Calculated properties

## ScNaTe2 [P-421m]
evGW@r2SCAN results
calculated band gap: 2.23 eV
measured: ScNaTe2 (R-3m): band gap 1.2 eV (powder, optical absorption)

## ScInSb2S6 [R3m], +3% biaxial strain in the (0001) plane, other dimensions held
PBE0 results
calculated band gap: 1.70 eV

## tetragonal MgNb₂Sc [P4/mmm, No. 123]
HSE06 results
calculated band gap: 0.00 eV

## tetragonal ZnMgLi₂As₂ [P4̄m2, No. 115]
r2SCAN results
calculated band gap: 1.59 eV

## MgSn5 [P-62m]
HSE06 results
calculated band gap: 0.00 eV

## orthorhombic Mo₄W₃Ta [Pmmm, No. 47], ε_biax = +0.75% in the (100) plane
AM05 results
calculated band gap: 0.00 eV

## tetragonal GaAlNaLiS₄ [I4̄, No. 82]
evGW@r2SCAN results
calculated band gap: 5.79 eV

## ScInCl4Br2 [C2]
HSE06+D3 results
calculated band gap: 4.31 eV